Calculations on La2IrGa (space group Amm2) with r2SCAN+rVV10 yield a modulus of rigidity (G) of 16 GPa and an E-modulus of 43 GPa.

Calculations on V5Ge3 (space group I4/mcm) with r2SCAN meta-GGA yield a modulus of rigidity (G) of 113 GPa and an E-modulus of 268 GPa.

Calculations on rock-salt NbN with r2SCAN meta-GGA yield a modulus of rigidity (G) of 134 GPa and an E-modulus of 353 GPa. Experimentally, NbN (Fm-3m) has a shear modulus of 165 GPa (Voigt average of elastic constants measured by neutron scattering) and a Young's modulus of 360 GPa (cubic, 298 K).

Calculations on Fe6CoGe (space group R-3m) with r2SCAN+rVV10 yield a modulus of rigidity (G) of 72 GPa and an E-modulus of 190 GPa.

With r2SCAN+rVV10, we obtain for ordered In0.75Ga0.25P (space group I-42m) a modulus of rigidity (G) of 38 GPa and an E-modulus of 98 GPa.

Calculations on Zr4O5N2 (space group I4cm) with r2SCAN+rVV10 yield a modulus of rigidity (G) of 117 GPa and an E-modulus of 301 GPa.

With r2SCAN meta-GGA, we obtain for Sr3GaP3 (space group Cmce) a modulus of rigidity (G) of 29 GPa and an E-modulus of 73 GPa.

Calculations on TaFeB (space group P-62m) with r2SCAN meta-GGA yield a modulus of rigidity (G) of 187 GPa and an E-modulus of 454 GPa.